Calculated properties

We ran DFT-LDA on Sc6YN7 in R-3m and found that its calculated VBM–CBM gap is 0.00 eV. We ran HSE06@PBE on Sr2NCl in R-3m and found that its calculated VBM–CBM gap is 2.94 eV. We ran LDA+U on triclinic Hf3ZrO8 in No. 1 and found that its calculated VBM–CBM gap is 3.65 eV. When a two-dimensional (2D) nanosheet of TlTeCl is calculated with GLLB-SC, the calculated VBM–CBM gap is 1.87 eV. When tetragonal LaPd2Ge2 in No. 139 (-1.5% uniaxial strain along [001]) is calculated with r²SCAN, the calculated VBM–CBM gap is 0.00 eV. In the lab, unstrained LaPd2Ge2 (I4/mmm) shows a band gap of 0 eV (a metal, no gap). We ran mBJ on rhombohedral Zn2SnGeO6 in No. 146 and found that its calculated VBM–CBM gap is 3.82 eV. When orthorhombic SrLaCuO4 in No. 42 is calculated with GGA-PBEsol, the calculated VBM–CBM gap is 0.00 eV. When trigonal Pb3Si5C4 in No. 156 is calculated with GGA-PBE, the calculated VBM–CBM gap is 0.00 eV. We ran r²SCAN on orthorhombic W3MoSe6Te2 in No. 25 (+2% uniaxial strain along [001], other dimensions held) and found that its calculated VBM–CBM gap is 0.82 eV. We ran rVV10 on trigonal As5SbSe2Te7 in No. 156 (remark: doubtful: the gap is so narrow that the bands may be crossed or inverted) and found that its calculated VBM–CBM gap is 0.04 eV. We ran r²SCAN on monoclinic SnGe3S4 in No. 12 (on the lattice of SnGe3Se4) (remark: doubtful: the gap is so narrow that the bands may be crossed or inverted) and found that its calculated VBM–CBM gap is 0.13 eV. Experimentally, Ge0.75Sn0.25S (Pnma) has a band gap of 1.4 eV (nanostructure, diffuse reflectance). We ran GGA-PBEsol on hexagonal titanium monoaluminide in No. 187 and found that its calculated VBM–CBM gap is 0.00 eV. Experimentally, TiAl (phase not stated) has a band gap of 0 eV (metallic, no gap). When HfCrW in Imma is calculated with GGA-PBE, the calculated VBM–CBM gap is 0.00 eV. When zinc-blende gallium monoarsenide is calculated with HSE, the calculated VBM–CBM gap is 1.45 eV. When it is measured, the band gap is 1.42 eV (sphalerite, 298 K). We ran GGA-PBEsol on orthorhombic TaV2NbSi4 in No. 47 and found that its calculated VBM–CBM gap is 0.00 eV. We ran r²SCAN on LaAg2In in Fm-3m (-1.5% biaxial strain in the (110) plane) and found that its calculated VBM–CBM gap is 0.00 eV.